## intermetallic Ta3VCr2Co2 [I4mm, #107]
PBEsol results
volume: 13.5 Å³ per atom

## cesium rubidium silver selenide CsRbAg6Se4 [Cm, #8]
r²SCAN results
volume: 25.9 Å³ per atom

## VNi [P4/nmm]
PET-OMat-S (machine-learned potential) results
volume: 12.0 Å³ per atom

## barium hafnium niobium oxide Ba2HfNbO6 [Fm-3m, #225]
MACE-MPA-0 (machine-learned potential) results
volume: 14.7 Å³ per atom

## MnAu2Ag6 [C2/m]
SevenNet-l3i5 (machine-learned potential) results
volume: 17.8 Å³ per atom

## Ge3Se2O4 [P1, #1]
HSE06 results
volume: 18.4 Å³ per atom

## rock-salt YBi [Fm-3m]
HSE06 results
volume: 31.3 Å³ per atom

## HfInN2 [P4/nmm]
PBEsol results
volume: 12.1 Å³ per atom

## intermetallic AuAgCuIn [P3m1, #156]
PBEsol results
volume: 16.9 Å³ per atom

## V2FeS4 [Pm]
r²SCAN results
volume: 16.2 Å³ per atom

## Sr2CuO2ClBr [I4mm, #107]
r²SCAN results
volume: 18.9 Å³ per atom

## intermetallic Ag3Pt4 [I4/mmm, #139]
r²SCAN results
volume: 16.1 Å³ per atom

## intermetallic Mg2ScSn3 [Cmmm, #65]
r2SCAN+D3(BJ)-ATM results
volume: 22.6 Å³ per atom

## barium aluminum gallium oxide BaAlGa3O7 [P6_3, #173]
PBEsol results
volume: 12.4 Å³ per atom

## SrRhCoSn2 [P4/nmm]
HSE06 results
volume: 20.8 Å³ per atom

## Sc4SiGe3O14 [R-3m, #166]
PBEsol results
volume: 9.8 Å³ per atom

## cadmium zinc selenide CdZn2Se3 [Cc, #9]
PBEsol results
volume: 24.1 Å³ per atom

## intermetallic RuRh3 [I4/mmm, #139]
PET-OMAD-S (machine-learned potential) results
volume: 13.4 Å³ per atom

## intermetallic Ti4AuGa3 [P4/mmm, #123]
SCAN+rVV10 results
remark: doubtful: the cell may not be fully relaxed
volume: 15.4 Å³ per atom

## tetragonal caesium pertechnetate
MACE-MPA-0 (machine-learned potential) results
volume: 23.1 Å³ per atom

## intermetallic NiCu3 [R-3m, #166]
GAM results
volume: 12.1 Å³ per atom

## intermetallic MnPdCo3Ni3 [Pm, #6]
PBEsol results
volume: 11.3 Å³ per atom

## Hg5SeTe4 [I-4]
r2SCAN+D3(BJ) results
volume: 33.6 Å³ per atom

## intermetallic MoCo3Al2 [P4/mmm, #123]
PBEsol results
volume: 11.6 Å³ per atom

## niobium cobalt bismuth antimonide Nb6Co2BiSb [Pm, #6]
PBEsol results
volume: 17.7 Å³ per atom

## Si3GeC4 [Cm, #8]
HSE06 results
volume: 10.7 Å³ per atom

## Cs2PbCl2Br2 [I4/mmm, #139]
PBEsol results
volume: 39.9 Å³ per atom

## intermetallic Ba3La6Co2Cu [P-31m, #162]
HISS results
volume: 39.6 Å³ per atom

## Ga4NP2As [P3m1, #156]
PET-OMat-S (machine-learned potential) results
volume: 19.2 Å³ per atom

## VZn3Pt5 [Imm2]
MACE-MPA-0 (machine-learned potential) results
volume: 14.8 Å³ per atom

## Heusler CeAg2In
PBEsol results
volume: 21.4 Å³ per atom
lab value: volume = 22.45 Å³/atom (diffraction)

## gallium(III) antimonide (GaSb) [P4_2/mnm, #136]
r²SCAN results
volume: 30.5 Å³ per atom